DFT results

antiperovskite Sc3BPb by r²SCAN+rVV10 → volume per atom 20.4 Å³ per atom; vs measured: volume 19.75 Å³/atom (diffraction)
Ti3CN2 (P21/m), (001) plane strained biaxially by -2% by GGA-PBE → average DOS within approximately ±0.4 eV of the Fermi level 0.351 states/eV per atom, elastic strain energy 14.87 meV/atom, direction-averaged in-plane stress σ_ip (positive for tension) -12.32 GPa